Calculated properties

* orthorhombic Ba2HgAs2 (Cmc2_1), ε_biax = -0.8% in the (001) plane: PET-OMat-S (machine-learned potential) volume 33.5 Å³ per atom
* triclinic C4H5N3O5 (P-1), ε_biax = +0.75% in the (001) plane: HSE06+D3 volume 9.7 Å³ per atom [measured: unstrained C4H5N3O5 (P-1): volume = 9.84 Å³/atom (170 K, diffraction)]
* rhombohedral Zn3InGaSe6 (R3): HSE06 mean electron effective mass 0.16 electron masses
* rhombohedral IrCo3Pt (R3m): PBEsol calculated band gap 0.00 eV
* Au2CuSn (P4/mmm): PBEsol calculated band gap 0.00 eV
* cubic tricopper silicide (Fm-3m), constrained to the Fe3Si lattice: HSE06 calculated band gap 0.00 eV
* monoclinic ordered Ga2.5Al0.5NAs2 (Cm): PET-OMAD-S (machine-learned potential) (remark: without LO-TO splitting) highest zone-center phonon frequency 538 cm⁻¹
* Zr2Ti2B3 (C2/m): r2SCAN density 4.924 g/cm³, mean distance to the nearest neighbour 2.281 Å, lattice constant a 11.06 Å, lattice constant b 3.418 Å, lattice constant c 5.682 Å, β of the conventional cell 102.9 °
* rhombohedral magnesium tin nitride (R-3m): PBEsol hole mass (harmonic mean over directions) 0.953 m_e, shear modulus (Hill average) 123.1 GPa, Young's modulus (Hill average) 296.9 GPa, elastic constant C11 385.6 GPa, elastic constant C12 92.46 GPa
* La2YNi9 (R-3m): r2SCAN volume 14.7 Å³ per atom
* monoclinic HfZr2N3 (P2_1/m): PBEsol formation energy -1.92 eV per atom
* Li8SnPbO8 (Amm2): G0W0+BSE binding energy of the lowest direct exciton 1.139 eV, energy of the lowest bright exciton 3.679 eV, refractive index at 589 nm with excitons 1.845
* YNiMn (Pmma): HSE06 (remark: doubtful: a missing or small moment may come from starting with too little spin, or none) formation energy 0.64 eV per atom
* trigonal ReTi2S2Se4 (P3m1): r2SCAN+rVV10 density of states within about 0.2 eV of the Fermi level 0.396 states/eV per atom
* orthorhombic K2PdO2 (Immm): BEEF-vdW shear modulus (Hill average) 14.98 GPa, Young's modulus (Hill average) 40.93 GPa, Poisson's ratio (Hill average) 0.366, longitudinal speed of sound in a polycrystal 4.137 km/s, transverse speed of sound in a polycrystal 1.904 km/s
* tetragonal AlB4N5 (I-4), uniaxial strain ε = +3% along [001]: PET-MAD-S 1.6 (machine-learned potential) energy relative to the unstrained cell 10.09 meV/atom, uniaxial stress, positive in tension 16.12 GPa
* monoclinic Mn3Pd4 (C2/m): PBEsol (remark: not the ground state) lowest optical phonon at the zone centre (negative if imaginary) 102.6 cm⁻¹
* C2H6Cl5TaSe (Cmc21): r2SCAN+rVV10 hole mass (harmonic mean over directions) 3.988 m_e
* monoclinic Al2Se3S2 (Cm), uniaxial strain ε = -1% along [010]: MGGAC mean electron effective mass 0.72 electron masses
* Ti7In4 (R-3m), +1% uniaxial strain along [0001]: r2SCAN (remark: doubtful) net magnetic moment 0.64 μB per atom
* Li2TiBr6 (P-31m): MACE-MPA-0+D3(BJ) (machine-learned potential) shear modulus (Hill average) 10.58 GPa, Young's modulus (Hill average) 26.63 GPa, elastic constant C11 48.88 GPa, elastic constant C12 12.15 GPa, elastic constant C13 4.53 GPa, elastic constant C33 31.39 GPa
* trigonal ordered Hf0.6Ti0.4Se1.8Te0.2 (P3m1): r2SCAN+D3(BJ) (remark: doubtful: the average over energy may be far from the value at the Fermi level itself, and can even change the other way) density of states within about 0.4 eV of the Fermi level 0.206 states/eV per atom
* cubic LiLuNiSi (F-43m): HSE06 calculated band gap 0.82 eV
* orthorhombic RhSn2 (Cmce): SCAN density of states within about 0.4 eV of the Fermi level 0.341 states/eV per atom